We ran PET-MAD-S 1.6 (machine-learned potential) on CuTlSn$_{2}$P$_{4}$ (I$\bar{4}$) and found that its G$_{VRH}$ is 32.97 GPa, its Young's modulus (Voigt–Reuss–Hill average) is 85.17 GPa, its elastic modulus C$_{11}$ is 94.47 GPa, its elastic modulus C$_{12}$ is 54.51 GPa, its elastic modulus C$_{13}$ is 55.19 GPa and its elastic modulus C$_{33}$ is 94.77 GPa. We ran SevenNet-l3i5 (machine-learned potential) on MgZnGe$_{2}$O$_{6}$ (R3) and found that its G$_{VRH}$ is 70.60 GPa, its Young's modulus (Voigt–Reuss–Hill average) is 184.8 GPa, its elastic modulus C$_{11}$ is 316.5 GPa, its elastic modulus C$_{12}$ is 133.7 GPa, its elastic modulus C$_{13}$ is 78.72 GPa and its elastic modulus C$_{33}$ is 254.9 GPa. We ran PET-OMat-S (machine-learned potential) on CoNi2RhAl4 (Fmm2) and found that its G$_{VRH}$ is 53.65 GPa, its Young's modulus (Voigt–Reuss–Hill average) is 145.3 GPa, its highest zone-center phonon frequency of the computed cell is 377.6 cm⁻¹ and its total energy with respect to the Pmmm-ordered phase is 5.145 meV per atom. We ran MACE-MPA-0 (machine-learned potential) on ScZnAlO$_{4}$ (R3m) and found that its G$_{VRH}$ is 22.38 GPa, its Young's modulus (Voigt–Reuss–Hill average) is 63.94 GPa, its elastic modulus C$_{11}$ is 196.2 GPa, its elastic modulus C$_{12}$ is 176.7 GPa, its elastic modulus C$_{13}$ is 82.14 GPa and its elastic modulus C$_{33}$ is 264.9 GPa. We ran SevenNet-l3i5 (machine-learned potential) on MnFePtCo (Pmmm) and found that its G$_{VRH}$ is 73.93 GPa, its Young's modulus (Voigt–Reuss–Hill average) is 196.7 GPa, its highest zone-center phonon frequency of the computed cell is 250.3 cm⁻¹, its ν$_{VRH}$ is 0.330, its isotropic aggregate V$_{P}$ is 4.914 km/s and its v$_{t}$ (polycrystal) is 2.474 km/s. We ran PET-OMAD-S (machine-learned potential) on Hg7ZnSe3Te5 (R3m) and found that its G$_{VRH}$ is 12.88 GPa, its Young's modulus (Voigt–Reuss–Hill average) is 35.23 GPa, its elastic modulus C$_{11}$ is 65.95 GPa, its elastic modulus C$_{12}$ is 35.13 GPa, its elastic modulus C$_{13}$ is 31.03 GPa and its elastic modulus C$_{33}$ is 73.13 GPa. When anatase-type ZrO$_{2}$ is calculated with PBEsol, the G$_{VRH}$ is 37.79 GPa, the Young's modulus (Voigt–Reuss–Hill average) is 106.1 GPa, the energy relative to the P21/c phase is 52.00 meV per atom, the ν$_{VRH}$ is 0.404 and the isotropic aggregate V$_{P}$ is 6.975 km/s. In experiments on ZrO2 (phase not stated), the shear modulus is 95 GPa (ceramic, 298 K, dense, CaO-stabilised), the Young's modulus is 200 GPa (ceramic, in tension), the Poisson's ratio is 0.3 (commercial gauge block ceramic) and the longitudinal speed of sound is 7020 m/s (ceramic, sample density 5.70 g/cm3). We ran PET-OMAD-S (machine-learned potential) on Al$_{3}$P$_{2}$As (Imm2) and found that its G$_{VRH}$ is 40.03 GPa and its Young's modulus (Voigt–Reuss–Hill average) is 102.5 GPa. When PdCuIn4 (I422) is calculated with PET-OMat-S (machine-learned potential), the G$_{VRH}$ is 13.10 GPa, the Young's modulus (Voigt–Reuss–Hill average) is 36.87 GPa, the elastic modulus C$_{11}$ is 88.52 GPa, the elastic modulus C$_{12}$ is 56.03 GPa, the elastic modulus C$_{13}$ is 54.97 GPa and the elastic modulus C$_{33}$ is 85.10 GPa. We ran PET-OMat-S (machine-learned potential) on Zn2VAsO7 (C2/m) (C2/m order with 100% unlike pairs) and found that its G$_{VRH}$ is 30.44 GPa, its Young's modulus (Voigt–Reuss–Hill average) is 83.63 GPa, its highest zone-center phonon frequency of the computed cell is 879.1 cm⁻¹, its total energy with respect to the Cm-ordered phase is 4.324 meV per atom, its ν$_{VRH}$ is 0.374 and its isotropic aggregate V$_{P}$ is 5.827 km/s. When Ti$_{3}$C$_{2}$F (P$\bar{4}$m2) is calculated with PET-OMat-S (machine-learned potential), the G$_{VRH}$ is 50.43 GPa, the Young's modulus (Voigt–Reuss–Hill average) is 135.1 GPa, the elastic modulus C$_{11}$ is 360.8 GPa, the elastic modulus C$_{12}$ is 37.65 GPa, the elastic modulus C$_{13}$ is 78.83 GPa and the elastic modulus C$_{33}$ is 186.2 GPa. We ran PBE+D3(BJ) on InSb and found that its G$_{VRH}$ is 20.07 GPa, its Young's modulus (Voigt–Reuss–Hill average) is 51.97 GPa, its elastic modulus C$_{11}$ is 59.59 GPa, its elastic modulus C$_{12}$ is 33.46 GPa, its elastic modulus C$_{44}$ is 26.77 GPa and its ν$_{VRH}$ is 0.295. Measurements on it find a shear modulus of 22.1 GPa (isotropic average of measured elastic constants), a Young's modulus of 61.9 GPa (zincblende, isotropic polycrystal average), a C11 of 67.2 GPa (zincblende, 298 K), a C12 of 36.7 GPa (zincblende, 298 K), a C44 of 30.2 GPa (ZnS type, single crystal, adiabatic) and a Poisson's ratio of 0.298 (isotropic average of measured elastic constants).